Computed values

rutile VO2 [P42/mnm], W-on-vanadium substitution (W_V), doped with 12.5% tungsten
functional: HSEsol
total spin magnetic moment of the cell: 9 Bohr magnetons
highest spin magnetic moment among all atomic sites: 1.606 Bohr magnetons

La2CrO6 [C2/c]
functional: DFT (PBEsol)
calculated band gap Eg: 2.0 eV
expt.: band gap = 2.39 eV (powder, diffuse reflectance absorption edge)